Formula  Space group  Theory  Volume [Å³ per atom]  lab value
Cu₃Pd₁₃  Amm2  DFT (r2SCAN)  14  -
CuPdPt₂  Imma  DFT (r2SCAN)  14  -
CsCl-type RbI  Pm-3m  r2SCAN+rVV10  42  RbI (Fm-3m): volume = 49.47 Å³/atom (diffraction)
AsLaMoO  P4/nmm  DFT (r2SCAN)  19  -
Cu₄Y₃Zr  P4/mmm  DFT (r2SCAN)  20  -
Cu₂Pd₂Ta  C2/m  DFT (r2SCAN)  14  -
CaLaNi4In2  Pmm2  DFT (r2SCAN)  19  -
Al₂Ba₃Bi₄  C2/c  r2SCAN+rVV10  38  -
NpScSe₄Tl₂  P2/m  r2SCAN+rVV10  28  -
CeCu₂Na₂Te₄  C2/m  r2SCAN+rVV10  27  -
Al₃CoNi₂Zr₃  P6̄2m  DFT (r2SCAN)  16  -
Na₃O₄P  Pmn2₁  DFT (r2SCAN)  14  -
F₁₁Hf₂La  Ibam  DFT (r2SCAN)  16  -
InPd₉Sb₂  P4/mmm  DFT (r2SCAN)  16  -
In₅S₁₃Y₄  Pbam  DFT (r2SCAN)  22  -
AsPd₅V  P4/mmm  DFT (r2SCAN)  16  -
HfTi2Ru3  P4/mmm  DFT (r2SCAN)  15  -
AgF₆MgSc  P3̄1c  DFT (r2SCAN)  14  -
RaOsF6  R-3m  DFT (r2SCAN)  16  -
Mo₄Nb₂TaW₂  C2/m  DFT (r2SCAN)  16  -
Ca₅YZn₆  Cmmm  DFT (r2SCAN)  24  -
Br₂Cl₄HfK₂  C2/m  r2SCAN+rVV10  29  -
AsIrLa₄S₂  P2/m  r2SCAN+rVV10  27  -
Cl₄GaTl  P2₁/m  r2SCAN+rVV10  30  -